Calculated properties

crystal, symmetry, system, method, remark, result, observed
GaSBr, Pmmn, "sheet, 1 layer", PBE+D3(BJ), -, average nearest-neighbor distance 2.462 Å; separation of the outermost nuclei along the surface normal 5.613 Å; a-axis lattice constant 3.541 Å; unit cell dimension b 5.009 Å, -
Mg3Zn4O7, "R3m, rhombohedral", "Va_Zn⁰ (site 1 of 4), 42-atom supercell, elemental reference states", r2SCAN+D4, doubtful: it includes the strain energy of another functional's geometry, formation energy E_f 6.31 eV, -
pyrite-type ruthenium diselenide, -, -, r²SCAN, -, average volume per atom 17.7 Å³ per atom, volume = 17.41 Å³/atom (diffraction)
(1 1 0)-oriented tetragonal molybdenum digermanide surface, -, 7.1 Å thick, GGA-PBEsol, -, theoretical band-gap energy 0.00 eV, "bulk MoGe2 (phase not stated): band gap = 0 eV (metallic, no gap)"
orthorhombic PtSi, Pnma, "(001) surface, 11.9 Å film", GGA-PBE, -, work function 4.64 eV, PtSi (Pnma): work function = 4.97 eV
Na3AgLi4S4, "P-43m, cubic", -, PBE+D3(BJ), -, isotropic aggregate V_S 2.455 km/s; Debye temperature derived from elastic moduli 311.7 K, -
HfSn2GeO8, "Cmm2, orthorhombic", -, HSE06@PBE, -, theoretical largest gap near E_F 3.844 eV; theoretical energy gap between occupied and unoccupied states 3.844 eV, -
Al2SeS, -, nanosheet, GGA-PBEsol, -, a-axis lattice constant 3.647 Å; separation of the outermost nuclei along the surface normal 3.088 Å; average distance from Al to its 4 nearest neighbors 2.439 Å, -